First-principles data

r2SCAN meta-GGA run on GeSi2O6 (No. 62) finished: average volume per atom = 8.5 Å3/atom
r2SCAN meta-GGA run on ZrTaSi2AsS (P4/nmm) finished: average volume per atom = 16.6 Å3/atom
GGA-PBEsol run on Zr7Nb2N10 (P63/mmc) finished: average volume per atom = 11.6 Å3/atom
r2SCAN meta-GGA run on Sr5Sn2IF (I4/mcm) finished: average volume per atom = 36.0 Å3/atom
r²SCAN+U+rVV10 run on CuSiO3 (No. 51) finished: average volume per atom = 11.2 Å3/atom; vs experiment: CuSiO3 (R-3): volume 15.50 Å³/atom (diffraction)
r²SCAN+rVV10 run on titanium tantalum sulfide (TiTa2S9) (No. 11) finished: average volume per atom = 18.2 Å3/atom
r2SCAN meta-GGA run on SrB2O3F2 (No. 150) finished: average volume per atom = 9.7 Å3/atom
r2SCAN meta-GGA run on Rb3HfSbO6 (No. 167) finished: average volume per atom = 17.8 Å3/atom
r2SCAN meta-GGA run on CaPrGe3 (Cmcm) finished: average volume per atom = 23.7 Å3/atom
r²SCAN+rVV10 run on actinium niobium oxide (AcNbO4) (No. 82) finished: average volume per atom = 15.2 Å3/atom
r²SCAN+rVV10 run on mercury zinc telluride (HgZn3Te4) (No. 215) finished: average volume per atom = 29.7 Å3/atom
r²SCAN+rVV10 run on Li4Bi3SbSe8 (No. 166) finished: average volume per atom = 23.7 Å3/atom
r²SCAN+rVV10 run on Cs3AsSe3 (No. 198) finished: average volume per atom = 41.0 Å3/atom
HSEsol run on Ba5Sr2O5(O2)2 (I4/mmm) finished: average volume per atom = 17.9 Å3/atom
r²SCAN+rVV10 run on strontium thorium antimonide (SrTh5Sb3) (No. 139) finished: average volume per atom = 31.2 Å3/atom
r²SCAN+rVV10 run on SnSbSe2I (No. 150) finished: average volume per atom = 31.5 Å3/atom
r2SCAN meta-GGA run on Be5CN2 (No. 186) finished: average volume per atom = 6.9 Å3/atom
r²SCAN+U run on cesium vanadium fluoride (CsVF3) (No. 194) finished: average volume per atom = 18.4 Å3/atom
r2SCAN meta-GGA run on chalcopyrite LiAlTe2 finished: average volume per atom = 30.2 Å3/atom
r2SCAN meta-GGA run on Y3Ni2C4I (No. 38) finished: average volume per atom = 15.8 Å3/atom
r²SCAN+rVV10 run on Hf12Hg3Pb2B6Bi5 (No. 187) finished: average volume per atom = 20.0 Å3/atom
r2SCAN meta-GGA run on lithium gallium nitride (Li3Ga3N4) (No. 160) finished: average volume per atom = 10.0 Å3/atom
r²SCAN+rVV10 run on lanthanum zirconium nitride (LaZrN2) (No. 166) finished: average volume per atom = 14.5 Å3/atom
r²SCAN+rVV10 run on Ta-W-Bi compound TaW3Bi (No. 129) finished: average volume per atom = 19.2 Å3/atom
r2SCAN meta-GGA run on Ni3Sb2S2 (No. 12) finished: average volume per atom = 17.4 Å3/atom
r²SCAN+rVV10 run on bismuth manganese telluride (Bi10MnTe7) (No. 164) finished: average volume per atom = 33.9 Å3/atom
r²SCAN+U run on TlPbY15Ni15O56 (No. 12) finished: average volume per atom = 10.9 Å3/atom
r2SCAN meta-GGA run on yttrium titanium oxide (Y6Ti17O43) (No. 216) finished: average volume per atom = 12.6 Å3/atom
r2SCAN meta-GGA run on cesium potassium tin chloride (CsK3Sn2Cl8) (No. 1) finished: average volume per atom = 31.5 Å3/atom
r2SCAN meta-GGA run on tungsten oxide (W2O7) (No. 146) finished: average volume per atom = 15.1 Å3/atom; vs experiment: W2O7 (Fd-3m): volume 14.77 Å³/atom (diffraction)
r2SCAN meta-GGA run on Co-Al compound Co5Al3 (No. 139) finished: average volume per atom = 11.4 Å3/atom
r²SCAN+rVV10 run on LiNi4Zn4GaGe2 (Imma) finished: average volume per atom = 12.9 Å3/atom